DFT results

Au3TaS2Te2 in Cmm2, -2.4% biaxial strain in the (010) plane, other dimensions held
functional: r2SCAN
electron effective mass: 0.28 m_e

K3Ca2VO6 in Fddd
functional: PBE+U
lattice constant a: 7.190 angstrom
length of lattice vector b: 9.760 angstrom
c: 19.88 angstrom

HfSi5N8 in Pm
functional: r2SCAN
volume: 11 Å3/atom

BAlSb2 in R3m, -0.5% biaxial strain in the (0001) plane
functional: PBE
volume: 24 Å3/atom

Na2In2S3 in C2/m, +1.6% biaxial strain in the (010) plane
functional: PBE
longest In–neighbour distance in the first coordination sphere: 2.789 angstrom
(010) out-of-plane strain: -0.800 %

Ni3AgBi in P-6m2
functional: LDA
volume: 15 Å3/atom

ordered Ge0.2Si0.8 in C2
functional: HSE06@PBE
theoretical energy gap: 1.1 eV
experiment: Ge0.2Si0.8 (alloy, amorphous): optical gap = 1.62 eV (film, hydrogenated (a-Si1-xGex:H), glow discharge)

rutile titanium(IV) oxide, -1% uniaxial strain along [100]
functional: revPBE
E_strain: 0.451 meV per atom
axial stress under uniaxial loading (tensile positive): -1.314 GPa

Sr2SnTiO6 in Pmm2
functional: SevenNet-l3i5 (machine-learned potential)
volume: 13 Å3/atom

ZrSnSi2O8 in Immm, -4.5% biaxial strain in the (001) plane
functional: PW91
remark: doubtful: it includes the strain energy of another functional's geometry
E_strain: 136.8 meV per atom

KMgP in P4/nmm
functional: r2SCAN0
theoretical smallest direct gap: 3.679 eV

SnSbCl in P3m1, at 2 GPa
functional: PBE+D3(BJ)
volume change: -5.541 %

NbAg in P4/nmm, +1% biaxial strain in the (001) plane
functional: PBE
density of states N(E) averaged over approximately EF ± 0.2 eV: 0.782 states/eV per atom
⟨vF⟩: 3.989 10⁵ m/s
E_strain: 2.470 meV per atom
average in-plane normal stress (+ tensile, − compressive): 2.033 GPa

WReS4 in P-6m2
functional: rev-vdW-DF2
volume: 18 Å3/atom

Be4ReGa in F-43m, +2% uniaxial strain along [111]
functional: PBEsol
density of states N(E) averaged over approximately EF ± 0.2 eV: 0.519 states/eV per atom
axial stress under uniaxial loading (tensile positive): 1.799 GPa

Al2Cu in P-3m1, +1% uniaxial strain along [1-100]
functional: EAM (force field)
remark: doubtful: it relaxed to a cell whose proportions differ from the given one's by over 8%
E_strain: 0.485 meV per atom
axial stress under uniaxial loading (tensile positive): 1.105 GPa

sodium acid fluoride (NaHF2) in R-3m
functional: MACE-MPA-0 (machine-learned potential)
lowest zone-center optical phonon frequency (negative if imaginary): 147.9 cm^-1

TaNbN2 in C2/m, -2.4% uniaxial strain along [100]
functional: r2SCAN
lattice constant a: 10.09 angstrom
length of lattice vector b: 3.136 angstrom
c: 5.495 angstrom
ρ_calc: 11.67 g/cm³
average distance from each atom to its closest neighbor: 2.134 angstrom
minimum distance from N to its nearest neighbors: 2.056 angstrom

ordered Ge0.75Si0.25O2 in C2, -1% biaxial strain in the (001) plane
functional: r2SCAN
volume: 14 Å3/atom

ordered MnSe0.5Te0.5 in P-6m2
functional: PET-OMat-S (machine-learned potential)
volume: 21 Å3/atom

NaY2CuS4 in Cmcm, +1.5% uniaxial strain along [001]
functional: PBEsol
E_strain: 1.231 meV per atom
axial stress under uniaxial loading (tensile positive): 1.262 GPa

ordered ZnS0.5Se0.5 in R3m, +1.2% uniaxial strain along [0001]
functional: PW91
E_strain: 0.974 meV per atom
axial stress under uniaxial loading (tensile positive): 1.238 GPa

Sr2RuHfO6 in I4/m
functional: PBE
ΔEf: -2.6 eV/atom

ordered Hf0.5Zr0.5SiO4 in I-4m2, -0.8% biaxial strain in the (001) plane
functional: PET-MAD-S 1.6 (machine-learned potential)
E_strain: 1.809 meV per atom
average in-plane normal stress (+ tensile, − compressive): -3.401 GPa

AlB3N4 in Imm2, at 0.5 GPa
functional: PBE+D3(BJ)
remark: doubtful
hole effective mass mh* harmonically averaged over directions: 1.127 m_e

CsCl-type LaZn in Pm-3m
functional: PBE+D3
volume: 25 Å3/atom
experiment: volume = 26.37 Å³/atom (diffraction)

GeSi2O6 in C222
functional: PBE
remark: doubtful
hole effective mass mh* harmonically averaged over directions: 3.201 m_e

HfZrS2Se2 in Cm, +2.25% uniaxial strain along [001]
functional: PBE
hole effective mass mh* harmonically averaged over directions: 0.316 m_e

LiBeAs in P4/nmm, -2% uniaxial strain along [100]
functional: GLLB-SC
electron effective mass: 0.32 m_e

Mg3ZnO4 in P4/mmm, -2.4% uniaxial strain along [001]
functional: vdW-DF-cx
volume: 10 Å3/atom

rutile SnO2 in P42/mnm
functional: PBEsol
hole effective mass mh* harmonically averaged over directions: 1.382 m_e

MgZnSi2O6 in R3
functional: rigid-ion Morse (force field)
volume: 9 Å3/atom